How well do first-principles methods describe Cu2Zn(SO3)2·2H2O (P21/c)?

### Volume
| source | value | notes |
|---|---|---|
| r2SCAN | 10.35 Å³/atom | calculated |
| expt. | 10.44 Å³/atom | 293 K, diffraction |